Task: estimate the N12 result for neutral Pd on the Te site in orthorhombic Cs₂PdSeTe (Imm2) (35-atom cell).
Answer: computed maximum gap around the Fermi energy 0.833 eV and computed occupied-unoccupied gap 0.833 eV

In experiments on MgF2 (P42/mnm), the optical gap is 11.8 eV (single crystal).
Q: What does optPBE-vdW give for orthorhombic MgF₂ (Pbcn)?
A: The computed maximum gap around the Fermi energy is 7.445 eV and the computed occupied-unoccupied gap is 7.445 eV.

Task: estimate the HSE06 result for Hg substituting for Cd (site 4 of 5) in MgCd5S2Te4 (P1) (1 in 10).
Answer: computed maximum gap around the Fermi energy 1.113 eV and computed occupied-unoccupied gap 1.113 eV

Task: estimate the HSE06 result for Zn3Al2Zr3N8 (Cm).
Answer: computed maximum gap around the Fermi energy 2.814 eV and computed occupied-unoccupied gap 2.814 eV

Q: What does HSE06 give for substitutional Cl on the S site (site 1 of 3) in a sheet of InAlS₃ (1 in 24)?
A: The computed maximum gap around the Fermi energy is 2.868 eV and the computed occupied-unoccupied gap is 0.000 eV.

In experiments on LaVO4 (P21/c), the optical gap is 3.4 eV (roughly, from a Tauc plot that assumes an indirect gap, at room temperature, by diffuse reflectance, on a polycrystal).
Task: estimate the B1WC result for Ti substituting for La in LaVO4 (P21/c) (1 in 4).
Answer: computed maximum gap around the Fermi energy 3.046 eV, computed occupied-unoccupied gap 1.115 eV, total spin magnetic moment of the cell 1 μB and largest on-site spin moment 0.676 μB

Experiment gives ZnSiP2 (I-42d) a band gap of 2.15 eV (chalcopyrite, single crystal, 77 K, pseudodirect, lowest of three valence bands, polarized optical absorption).
Task: estimate the SCAN+rVV10 result for chalcopyrite ZnSiP2 (I-42d).
Answer: computed maximum gap around the Fermi energy 1.544 eV and computed occupied-unoccupied gap 1.544 eV

Task: estimate the DD-PBE0+SOC result for Rb2SnZn2Te4 (P-1).
Answer: computed maximum gap around the Fermi energy 0.892 eV and computed occupied-unoccupied gap 0.892 eV

Task: estimate the r²SCAN result for substitutional S on the O site in rhombohedral BiGaO₃ (R-3) (1 in 24).
Answer: computed maximum gap around the Fermi energy 3.146 eV and computed occupied-unoccupied gap 3.146 eV

Q: What does HSE06 give for substitutional Te on the Se site (next to 4 Zn) in triclinic CdZn₇S₆Se₂ (P1) (1 in 4)?
A: The computed maximum gap around the Fermi energy is 2.296 eV and the computed occupied-unoccupied gap is 2.296 eV.

In the lab, undoped HfO2 (monoclinic, P21/c) shows a band gap of 5.8 eV.
Q: What does GGA-PBEsol give for substitutional Br on the O site (3-fold site) in baddeleyite-type HfO₂ (1 in 16)?
A: The computed maximum gap around the Fermi energy is 3.139 eV and the computed occupied-unoccupied gap is 0.000 eV.

Q: What does HSE06 give for Ba substituting for La in Rb3LaCl6 (R-3) (1 in 4)?
A: The computed maximum gap around the Fermi energy is 6.083 eV, the computed occupied-unoccupied gap is 0.225 eV, the total spin magnetic moment of the cell is 1 μB and the largest on-site spin moment is 0.141 μB.

Q: What does DD-RSH-CAM give for CsCl-type BaTe?
A: The computed maximum gap around the Fermi energy is 1.644 eV and the computed occupied-unoccupied gap is 1.644 eV.

As measured, undoped ZrO2 (phase not stated) has a band gap of 5.8 eV (indirect).
Task: estimate the GGA-PBEsol result for the neutral H interstitial in rutile-type ZrO₂ (24-atom cell).
Answer: computed maximum gap around the Fermi energy 3.744 eV and computed occupied-unoccupied gap 0.000 eV

Q: What does HISS give for orthorhombic BaZnTe₂O₇ (Ama2)?
A: The computed maximum gap around the Fermi energy is 4.787 eV and the computed occupied-unoccupied gap is 4.787 eV.

Experiment gives undoped LuVO4 (I41/amd) a band gap of 3.76 eV (optical absorption).
Q: What does HSE06 give for substitutional Ca on the Lu site in scheelite-type LuVO₄ (I4₁/a) (1 in 4)?
A: The computed maximum gap around the Fermi energy is 3.675 eV, the computed occupied-unoccupied gap is 0.000 eV, the total spin magnetic moment of the cell is 1 μB and the largest on-site spin moment is 0.159 μB.